Within r2SCAN, monoclinic NaYHg2S4 (space group C2/m) is found to have a magnetic moment of 0.0 Bohr magnetons per atom.

Within PBEsol, harmonic, orthorhombic CaTiO3 (space group Pnma) (element: Ti) is found to have a lowest non-acoustic phonon frequency at Γ using the PBEsol functional (negative values denote imaginary modes) of 33 cm-1, a highest Γ-point phonon frequency without LO-TO splitting (PBEsol) of 798 cm-1, a minimum phonon wavenumber over wave vectors that double the unit cell (DFT-PBEsol, negative when imaginary) of 62 cm-1, a largest imaginary phonon frequency from PBEsol (shown as negative, 0 if none) of 0 cm-1, a highest phonon frequency calculated with PBEsol of 798 cm-1 and an average phonon frequency (PBEsol) of 338 cm-1.

β-Na3AlF6 (space group Immm) was studied in r2SCAN, where its calculated bandgap equals 7.0 eV.

hexagonal VWC2 (space group P-6m2) was studied in r2SCAN, where its cell volume per atom equals 10 Å³/atom.

hexagonal BaZn2F6 (space group P63/mcm) was studied in r2SCAN, where its magnetic moment equals 0.0 Bohr magnetons per atom.

Within r2SCAN, KPbSb (space group P63mc) is found to have a cell volume per atom of 38 Å³/atom.

hexagonal ZrMnGe (space group P-62m) was studied in r2SCAN, where its heat of formation equals -0.7 eV per atom.

ZnWO4 (space group F-43m) was studied in PBE, where its magnetic moment equals 0.0 Bohr magnetons per atom.

Within r2SCAN, monoclinic KNaGe2H6 (space group Cm) is found to have a modulus of rigidity of 6 GPa and a Young modulus of 16 GPa.

Within r²SCAN+U, tetragonal VTcO4 (space group I41md) (remark: the magnetic order is undecided) is found to have a magnetic moment of 0.7 Bohr magnetons per atom.

In experiments on GaPO4 (P3121), the band gap is 7.1 eV. monoclinic GaPO4 (space group C2) was studied in HSE06, where its calculated minimum direct band gap equals 6.64 eV.

orthorhombic (C2H8N)2(Br2)Br2 (space group Pmna) was studied in r²SCAN+rVV10, where its cell volume per atom equals 12 Å³/atom.

As measured, Sb2Te3 (R-3m) has a volume of 31.24 Å³/atom (diffraction). Within r²SCAN+D4, Sb2Te3 (space group C2/c) is found to have a cell volume per atom of 32 Å³/atom.

CsSnN (space group F-43m) was studied in HSE06, where its calculated minimum direct band gap equals 1.35 eV.

orthorhombic V2Ni3Sb3 (space group Imm2) was studied in r²SCAN+rVV10, where its magnetic moment equals 0.0 Bohr magnetons per atom.

trigonal Li2NbN2 (space group P-3m1) was studied in a learned potential, on a structure that the potential relaxed and DFT didn't, where its volume of the MLFF-optimized structure without DFT optimization equals 9.17 Å³/atom, its formation energy from a machine-learning potential on its own relaxed structure without DFT relaxation equals -0.891 eV per atom and its energy relative to competing phases from a machine-learning potential, on a geometry optimized with the potential but not with DFT equals 110 meV atom⁻¹.